Compound  Space group  System  Method  Remark  Result  experiment
LuCuPF  R3m, #160  -  GGA-PBE  -  theoretical density 7.650 g/cm3; average distance from each atom to its closest neighbor 2.308 angstrom; cell length a 3.933 angstrom; unit-cell parameter c 14.03 angstrom; average distance from the Cu site to its 4 nearest neighbors 2.350 angstrom  -
Zr6GaAl5  C2/m, #12  -  GGA-PBEsol  -  theoretical density 5.577 g/cm3; average distance from each atom to its closest neighbor 2.937 angstrom; cell length a 8.531 angstrom; lattice parameter b 8.213 angstrom; unit-cell parameter c 6.736 angstrom; β angle of the conventional unit cell 108.4 deg  -
ReSSe  R3m, #160  -  PBE+D3(BJ)  -  theoretical density 9.189 g/cm3; average distance from each atom to its closest neighbor 2.437 angstrom; cell length a 3.136 angstrom; unit-cell parameter c 18.93 angstrom; average distance from the Re site to its 6 nearest neighbors 2.474 angstrom  -
PbSi3  C2/m, #12  -  r²SCAN  -  theoretical density 5.006 g/cm3; average distance from each atom to its closest neighbor 2.418 angstrom; cell length a 13.44 angstrom; lattice parameter b 4.076 angstrom; unit-cell parameter c 7.155 angstrom; β angle of the conventional unit cell 99.50 deg  -
Lu2GaInO6  P-6m2, #187  -  LDA  -  theoretical density 8.376 g/cm3; average distance from each atom to its closest neighbor 2.033 angstrom; cell length a 3.499 angstrom; unit-cell parameter c 11.79 angstrom; average distance from the In site to its 5 nearest neighbors 2.061 angstrom  -
FeNi  Pm-3m  -  GGA-PBE  -  theoretical density 8.206 g/cm3; average distance from each atom to its closest neighbor 2.469 angstrom; cell length a 2.851 angstrom; average distance from the Ni site to its 8 nearest neighbors 2.469 angstrom  FeNi (tetrataenite, P4/mmm): density = 8.28 g/cm³
Ba2ZrSnO6  P4/mmm, #123  -  GGA-PBEsol  -  theoretical density 6.726 g/cm3; average distance from each atom to its closest neighbor 2.238 angstrom; cell length a 4.166 angstrom; unit-cell parameter c 8.261 angstrom; average distance from the Sn site to its 6 nearest neighbors 2.071 angstrom  -
Cd2ZnSe3  Imm2, #44  -  r²SCAN  -  theoretical density 5.475 g/cm3; average distance from each atom to its closest neighbor 2.522 angstrom; cell length a 4.203 angstrom; lattice parameter b 12.67 angstrom; unit-cell parameter c 6.003 angstrom; average distance from the Se site to its 4 nearest neighbors 2.590 angstrom  -
In2NP  P-6m2, #187  -  rev-vdW-DF2  -  theoretical density 4.588 g/cm3; average distance from each atom to its closest neighbor 2.302 angstrom; cell length a 3.988 angstrom; unit-cell parameter c 7.218 angstrom; average distance from the In site to its 3 nearest neighbors 2.302 angstrom  -
PbH4  Cmcm, #63  -  GGA-PBEsol  -  theoretical density 6.136 g/cm3; average distance from each atom to its closest neighbor 1.120 angstrom; cell length a 4.247 angstrom; lattice parameter b 11.43 angstrom; unit-cell parameter c 4.712 angstrom; average distance from the Pb site to its 3 nearest neighbors 2.820 angstrom  -
Zn2TeS  P-4m2  -  GGA-PBE  -  theoretical density 4.897 g/cm3; average distance from each atom to its closest neighbor 2.473 angstrom; cell length a 4.122 angstrom; unit-cell parameter c 5.797 angstrom; average distance from the Zn site to its 4 nearest neighbors 2.524 angstrom  -
lithium orthoplumbate (Li4PbO4)  Cmcm, #63  -  GGA-PBEsol  -  theoretical density 5.056 g/cm3; average distance from each atom to its closest neighbor 1.960 angstrom; cell length a 8.345 angstrom; lattice parameter b 7.193 angstrom; unit-cell parameter c 6.543 angstrom; average distance from the Pb site to its 4 nearest neighbors 2.084 angstrom  density = 4.98 g/cm³ (orthorhombic), a = 8.314, b = 7.298, c = 6.52 Å (diffraction, on the paper's own axes)
TiNbCN  R3m, #160  -  r²SCAN  -  theoretical density 6.638 g/cm3; average distance from each atom to its closest neighbor 2.160 angstrom; cell length a 3.081 angstrom; unit-cell parameter c 15.23 angstrom; average distance from the Nb site to its 6 nearest neighbors 2.211 angstrom  -
Ti6AgAu  P4/mmm, #123  P4/mmm order with 33% unlike pairs  GGA-PBE  -  theoretical density 7.210 g/cm3; average distance from each atom to its closest neighbor 2.884 angstrom  -
SnHf2O6  C2  -  GGA-PBEsol  -  theoretical density 4.545 g/cm3; average distance from each atom to its closest neighbor 1.935 angstrom; cell length a 10.41 angstrom; lattice parameter b 6.074 angstrom; unit-cell parameter c 6.608 angstrom; β angle of the conventional unit cell 91.64 deg  -
Sr2SnNbO6  P4/mmm, #123  -  r²SCAN  -  theoretical density 5.977 g/cm3; average distance from each atom to its closest neighbor 2.195 angstrom; cell length a 4.053 angstrom; unit-cell parameter c 8.166 angstrom; average distance from the Sn site to its 6 nearest neighbors 2.035 angstrom  -
t-hafnium(IV) oxide  -  -  GGA-PBE  -  theoretical density 10.28 g/cm3; average distance from each atom to its closest neighbor 2.074 angstrom; cell length a 3.603 angstrom; unit-cell parameter c 5.241 angstrom; minimum nearest-neighbour distance for Hf 2.074 angstrom  HfO2 (phase not stated): density = 10.108 g/cm³ (X-ray diffraction)
ScGaO3  I4/mcm, #140  -  GGA-PBE  -  theoretical density 5.067 g/cm3; average distance from each atom to its closest neighbor 1.986 angstrom; cell length a 5.383 angstrom; unit-cell parameter c 7.359 angstrom; average distance from the Ga site to its 6 nearest neighbors 1.957 angstrom  -
GeTi3O8  C2/m, #12  -  GGA-PBEsol  -  theoretical density 4.708 g/cm3; average distance from each atom to its closest neighbor 1.916 angstrom; cell length a 9.097 angstrom; lattice parameter b 5.866 angstrom; unit-cell parameter c 4.551 angstrom; β angle of the conventional unit cell 90.15 deg  -
VWSe2Te2  P3m1  -  PBE+D3(BJ)  -  theoretical density 8.255 g/cm3; average distance from each atom to its closest neighbor 2.590 angstrom; cell length a 3.388 angstrom; unit-cell parameter c 26.22 angstrom; average distance from the V site to its 6 nearest neighbors 2.619 angstrom  -
TaSbO5  Pmc21, #26  -  GGA-PBEsol  -  theoretical density 6.580 g/cm3; average distance from each atom to its closest neighbor 1.936 angstrom; cell length a 3.840 angstrom; lattice parameter b 12.91 angstrom; unit-cell parameter c 3.897 angstrom; average distance from the Sb site to its 5 nearest neighbors 1.959 angstrom  -
Zn4SSeTe2  R3m  -  GGA-PBEsol  -  theoretical density 5.360 g/cm3; average distance from each atom to its closest neighbor 2.458 angstrom; cell length a 4.099 angstrom; unit-cell parameter c 40.10 angstrom; average distance from the Zn site to its 4 nearest neighbors 2.512 angstrom  -
cubic perovskite CaVO3  -  -  GGA-PBE  -  theoretical density 4.220 g/cm3; average distance from each atom to its closest neighbor 2.055 angstrom; cell length a 3.796 angstrom; average distance from the V site to its 6 nearest neighbors 1.898 angstrom  a = 3.76 Å (cubic perovskite); CaVO3 (perovskite type, Pnma): density = 4.291 g/cm³ (X-ray cell volume)
cobalt blue (CoAl2O4)  -  -  GGA-PBE  -  theoretical density 4.316 g/cm3; average distance from each atom to its closest neighbor 1.937 angstrom; cell length a 8.166 angstrom; average distance from the Al site to its 6 nearest neighbors 1.932 angstrom  density = 4370 kg/m³, or 4.37 g/cm³ (291 K), a = 8.107 Å (spinel, normal spinel)
BaHgS2  R-3m, #166  -  GGA-PBEsol  -  theoretical density 4.417 g/cm3; average distance from each atom to its closest neighbor 2.505 angstrom; cell length a 4.854 angstrom; unit-cell parameter c 22.22 angstrom; first-shell ⟨d⟩ at the S site 2.295 angstrom  BaHgS2 (Pmc21): density = 5.92 g/cm³ (measured density)
GaNO4  I-4  -  GGA-PBEsol  -  theoretical density 3.693 g/cm3; average distance from each atom to its closest neighbor 1.460 angstrom; cell length a 4.535 angstrom; unit-cell parameter c 6.460 angstrom; average distance from the Ga site to its 4 nearest neighbors 1.870 angstrom  -
vanadium(IV) selenide (VSe2)  P-3m1, #164  -  PBE+D3(BJ)  not the ground state  theoretical density 6.152 g/cm3; average distance from each atom to its closest neighbor 2.471 angstrom; cell length a 3.299 angstrom; unit-cell parameter c 5.981 angstrom; average distance from the V site to its 6 nearest neighbors 2.471 angstrom  a = 3.36 Å (CdI2 type)
PbHg2SSe2  P-3m1, #164  -  GGA-PBE  -  theoretical density 8.828 g/cm3; average distance from each atom to its closest neighbor 2.893 angstrom; cell length a 4.148 angstrom; unit-cell parameter c 10.08 angstrom; average distance from the Hg site to its 6 nearest neighbors 2.873 angstrom  -
α-tin(II) oxide  P4/nmm, #129  started as P4/nmm  r2SCAN+rVV10  -  theoretical density 6.515 g/cm3; average distance from each atom to its closest neighbor 2.221 angstrom; cell length a 3.800 angstrom; unit-cell parameter c 4.755 angstrom; minimum nearest-neighbour distance for Sn 2.221 angstrom  density = 6.446 g/cm³ (tetragonal), a = 3.81, c = 4.82 Å (B10 type)
VSnTe4  P3m1  -  PBE+D3(BJ)  -  theoretical density 6.805 g/cm3; average distance from each atom to its closest neighbor 2.832 angstrom; cell length a 3.940 angstrom; unit-cell parameter c 12.35 angstrom; average distance from the Te site to its 3 nearest neighbors 2.835 angstrom  -
CdZnSe2  P3m1  -  r²SCAN  -  theoretical density 5.404 g/cm3; average distance from each atom to its closest neighbor 2.522 angstrom; cell length a 4.160 angstrom; unit-cell parameter c 27.53 angstrom; average distance from the Se site to its 4 nearest neighbors 2.562 angstrom  -
B2 PdZn  -  -  GGA-PBEsol  -  theoretical density 10.43 g/cm3; average distance from each atom to its closest neighbor 2.610 angstrom; cell length a 3.013 angstrom; average distance from the Pd site to its 8 nearest neighbors 2.610 angstrom  -